DFT results

NbSi₄GeC₄ (Cm, monoclinic) | DFT-PBEsol | volume per atom 12.5 Å³/atom
9R-BaRuO₃ (R-3m, rhombohedral), strained +1.8% in shear between [1-100] and [11-20] | DFT-PBEsol (remark: without LO-TO splitting) | maximum zone-center phonon frequency (no LO-TO splitting) 685 cm^-1 [measured: unstrained BaRuO3 (9-layer polytype, R-3m): highest zone-centre phonon = 625 cm⁻¹ (single crystal, 300 K, Raman scattering)]
SrMgZnAl₂ (I-4m2, tetragonal), at the lattice parameters of SrMgZnGa₂ | DFT-PBEsol | calculated band gap 0.00 eV
Lu2RuNi3 (R-3m), -2.4% biaxial strain in the (10-10) plane | DFT-PBEsol | volume per atom 14.4 Å³/atom
Zn4As2IBr (I-4) | DFT-r2SCAN | lowest optical phonon frequency at Γ (imaginary shown as negative) 30.91 cm^-1 | orientationally averaged electronic relative permittivity εr,∞ 6.654 | polarization-averaged long-wavelength refractive index 2.580
TiAg (P4/mmm, tetragonal) | r2SCAN+D3(BJ)-ATM | DOS within ~0.4 eV of EF 1.161 states/eV per atom
B2S3 (Cmc21) | DFT-PBEsol | volume per atom 13.9 Å³/atom [measured: B2S3 (P21/c): volume = 20.04 Å³/atom (diffraction)]
NaBiTi₂O₆ (R3, rhombohedral) | DFT-r2SCAN | volume per atom 11.8 Å³/atom
Sr₂AlAsO₆ (Fm-3m, cubic), uniaxial strain ε = -1% along [111] | DFT-r2SCAN | total energy per atom referenced to zero strain 1.354 meV atom⁻¹ | axial stress under uniaxial loading (tensile positive) -4.068 GPa
VMoNbS₆ (Cm, monoclinic), (001) in-plane biaxial strain of -2% | r2SCAN+D3(BJ) | unit cell dimension a 16.39 angstrom | cell parameter along the b axis 3.159 angstrom | lattice constant c 6.313 angstrom | theoretical density 4.591 g/cm^3 | average nearest-neighbour interatomic distance 2.359 angstrom | shortest Nb nearest-neighbour distance 2.421 angstrom
Ag₆TeO₆ (R-3, rhombohedral) | HISS+SOC | calculated min. direct gap 2.462 eV
PdIn₂SnBi (P3m1, trigonal), at the lattice parameters of CuIn₂SnBi | DFT-r2SCAN | calculated band gap 0.00 eV
Hf₂Al (P-62m, hexagonal) | DFT-HSE06 | lowest optical phonon frequency at Γ (imaginary shown as negative) 106.2 cm^-1
ScHfPtZn (P4mm) | PET-OMAD-S (machine-learned potential) | volume per atom 17.7 Å³/atom
La₄Ga₄SeS (C2/m, monoclinic) | DFT-r2SCAN | volume per atom 25.3 Å³/atom
PbGe2Si5 (I-42m) | AM05 | elastic stiffness constant C44 59.92 GPa | isotropic Poisson ratio (VRH) 0.226 | polycrystalline P-wave velocity 5.548 km/s | polycrystalline shear wave velocity 3.302 km/s | Debye temperature derived from elastic moduli 383.3 K
CoPdCu₂N (P4/mmm, tetragonal), (001) in-plane biaxial strain of -3% | DFT-PBEsol (remark: without LO-TO splitting) | maximum zone-center phonon frequency (no LO-TO splitting) 664 cm^-1
Sc₅Co₄Cu (P4/mmm, tetragonal) | AM05+SOC | DOS within ~0.2 eV of EF 0.532 states/eV per atom
TiV₂Ga₃ (Cmmm, orthorhombic), uniaxial strain ε = -2.4% along [010] | DFT-HSE06 (remark: without LO-TO splitting) | maximum zone-center phonon frequency (no LO-TO splitting) 320 cm^-1
Al₄Se₃S (Cm, monoclinic) | r2SCAN+D3(BJ) | direction-averaged hole mass mh (harmonic mean) 0.555 m_e
Li2InBS4 (I-4) | MACE-MPA-0+D3(BJ) (machine-learned potential) | K0 57 GPa
SnPb3S8 (R-3) | DFT-PBEsol | K0 45 GPa
Cd₂Mg₂S₃Se (Pmm2, orthorhombic) | DFT (LDA) | volume per atom 24.2 Å³/atom
Ga₂Se₅ (I4/m, tetragonal) | DFT-r2SCAN | enthalpy of formation -0.46 eV atom⁻¹
ZrNbO4F (P2221) | DFT-HSE06 | enthalpy of formation -3.21 eV atom⁻¹
ZrTiRu (I4mm, tetragonal) | PET-OMat-S (machine-learned potential) | volume per atom 17.3 Å³/atom
GeSi₂ (I-4m2, tetragonal), +2.4% strain along [001], no Poisson relaxation | HLE16 | calculated min. direct gap 1.505 eV
InGaSSe (Cm, monoclinic) | rev-vdW-DF2 | electron band mass 0.23 m_e
La3ZnIn2 (P4/mmm) | PET-MAD-S 1.6 (machine-learned potential) (remark: without LO-TO splitting) | maximum zone-center phonon frequency (no LO-TO splitting) 116 cm^-1
high-pressure clinoenstatite (MgSiO₃) (C2/c, monoclinic), (001) in-plane biaxial strain of -0.75% | PET-OMat-S (machine-learned potential) (remark: without LO-TO splitting) | maximum zone-center phonon frequency (no LO-TO splitting) 1033 cm^-1 [measured: unstrained MgSiO3 (R-3): highest zone-centre phonon = 802 cm⁻¹ (powder, 293 K, Raman spectroscopy)]
InAl₂N₃ (P3m1, trigonal), P = 4.5 GPa | DFT-PBEsol | volume per atom 11.8 Å³/atom
NaAlPH (P63mc), at 5 GPa | r2SCAN+D3(BJ) | orientationally averaged electronic relative permittivity εr,∞ 5.455 | polarization-averaged long-wavelength refractive index 2.336 | signed birefringence (nε − nω) -0.345